DFT results

Within LDA, ZnAlGaSe3Te (P1, no. 1) is found to have a harmonic average of the effective mass of holes over crystal directions of 0.270 mₑ and an alloy formation enthalpy from the P1 parent compounds ZnAl2Se3Te and ZnGa2Se3Te of 0.972 meV atom⁻¹.
TaTi4C5 (I4/m, no. 87) was studied in HSE (remark: doubtful: it includes the strain energy of another functional's geometry), where its heat of formation equals -1.02 eV per atom.
calcium pyrovanadate (P-1, no. 2) (under biaxial strain of +2% in the (001) plane, other dimensions fixed) was studied in SevenNet-l3i5 (machine-learned potential), where its E_strain equals 6.409 meV atom⁻¹ and its ⟨σ_∥⟩ (tension positive) equals 3.559 GPa.
CoCuSn8 (C222, no. 21) was studied in GGA-PBEsol, where its heat of formation equals -0.07 eV per atom.
Within r²SCAN, La4Zn4AsP3 (Imm2, no. 44) is found to have an atomic volume of 21.3 Å^3/atom.
Within SevenNet-l3i5 (machine-learned potential), In3Ga3As2Sb4 (P3m1, no. 156) is found to have a C44 of 14.60 GPa, a Poisson's ratio (Hill) of 0.305, an empirically estimated Vickers hardness of 2.471 GPa, a longitudinal wave speed c_L in a polycrystal of 3.316 km s⁻¹, a shear sound speed (polycrystalline) of 1.755 km s⁻¹ and a Debye temperature from elastic wave velocities of 185.9 K.
ZnCuO2 (P4/mmm, no. 123) was studied in vdW-DF3-opt1, where its atomic volume equals 9.5 Å^3/atom.
Within GGA-PBEsol, rock-salt burnt lime (uniaxial [110] strain of -0.8%) (remark: without LO-TO splitting) is found to have a top zone-centre optical mode of 284 cm-1. Experimentally, unstrained CaO (Fm-3m) has a highest zone-centre phonon of 295 cm⁻¹ (infrared dielectric response).
LiSb3O4Br2 (Amm2, no. 38) (at the lattice parameters of LiSb3O4Cl2) was studied in HSE, where its calculated band gap E_g equals 2.32 eV.
Be2Zn4S2TeSe3 (C2, no. 5) was studied in r²SCAN+D3(BJ), where its harmonic average of the effective mass of holes over crystal directions equals 0.359 mₑ.
Within PBEsol+D3(BJ)-ATM, MgRh2In (Fm-3m, no. 225) (remark: without LO-TO splitting) is found to have a top zone-centre optical mode of 299 cm-1.
Ta4CN3 (Cmm2, no. 35) was studied in rev-vdW-DF2 (remark: doubtful: it includes the strain energy of another functional's geometry), where its heat of formation equals -1.10 eV per atom.
Within r²SCAN, Ta6AlGa (Pm-3, no. 200) is found to have a heat of formation of -0.14 eV per atom.
ScRh3B2 (P6/mmm, no. 191) (under +3% shear between [0001] and [1-100]) was studied in GGA-PBEsol, where its calculated band gap E_g equals 0.00 eV.
BeZn2Se3 (Imm2) was studied in DSH, where its calculated band gap E_g equals 3.64 eV.
Within HSE, Ga4BAs5 (R3m, no. 160) (uniaxial [11-20] strain of -0.5%) is found to have an atomic volume of 21.0 Å^3/atom.